Calculated properties

## Co2Hf3Ge4 (C2/m, #12), (010) face, 7.9 Å film
DFT-r2SCAN results
remark: doubtful
surface energy γ: 1.56 J m-2

## Ca3PbGe2O8 (C2)
DFT-r2SCAN results
formation enthalpy: -2.45 eV per atom

## Y5Ge3 (P6_3/mcm, #193), palladium on the germanium site, 1 in 12
vdW-DF2 results
density of states within about 0.4 eV of the Fermi energy: 0.715 states/eV per atom

## La4PdAg3 (P4/mmm)
r2SCAN+rVV10 results
formation enthalpy: -0.37 eV per atom

## Li3RuO4 (P2/c), F substituting for O (next to 5 Li and 1 Ru), 1 in 16
DFT-PBEsol results
net spin magnetic moment per cell: 1 μ_B
maximum atom-resolved spin moment: 1.456 μ_B

## Pd11SiIn4 (Cm, #8), close pair
HSE12s results
remark: doubtful: it includes the strain energy of another functional's geometry
energy change ΔE on forming the pair from isolated defects: -0.835 eV

## BaIr2 (P4_332, #212), (001) face, 10.0 Å film
PBEsol+SOC results
work function φ: 3.32 eV

## WAlO4 (Cmmm, #65)
DFT-r2SCAN results
average volume per atom: 9.9 Å³ per atom
observed: WAlO4 (C2/m): volume = 9.78 Å³/atom (diffraction)

## Hf2Nb2CN3 (P4/mmm, #123), neutral carbon vacancy defect, 32-atom cell
DFT-r2SCAN results
density of states within about 0.4 eV of the Fermi energy: 0.381 states/eV per atom

## BaVSn2F8 (P-1), (010) surface, 5.5 Å film
HISS results
maximum atom-resolved spin moment: 2.316 μ_B

## Sc4TiIr5 (P4/mmm, #123), (110) face, 6.5 Å film
HSEsol results
computed energy gap: 0.00 eV

## CoBiS2 (C2/m, #12)
DFT-r2SCAN results
density of states within about 0.4 eV of the Fermi energy: 0.188 states/eV per atom
isotropic shear modulus μ (Hill approximation): 30.73 GPa
E_VRH: 83.10 GPa
Poisson's ratio (Voigt–Reuss–Hill average): 0.352
longitudinal wave velocity of the polycrystalline aggregate: 4.401 km s⁻¹
polycrystalline transverse sound velocity: 2.102 km s⁻¹

## Co8Pd (I4/mmm, #139), neutral cobalt vacancy defect (next to 11 Co and 1 Pd), 27-atom cell, Pd-rich
SevenNet-l3i5 (machine-learned potential) results
E_form: 1.41 eV

## CoGa2 (Cmcm, #63)
DFT (LDA) results
density of states within about 0.4 eV of the Fermi energy: 0.419 states/eV per atom

## CoPt2Cu2 (R-3m, #166)
DFT-r2SCAN results
formation enthalpy: -0.08 eV per atom

## ZrTi2Al5 (I4/mmm), Sn substituting for Al (next to 8 Al and 4 Zr), 1 in 25
MACE-MPA-0 (machine-learned potential) results
energy of substitution: 1.01 eV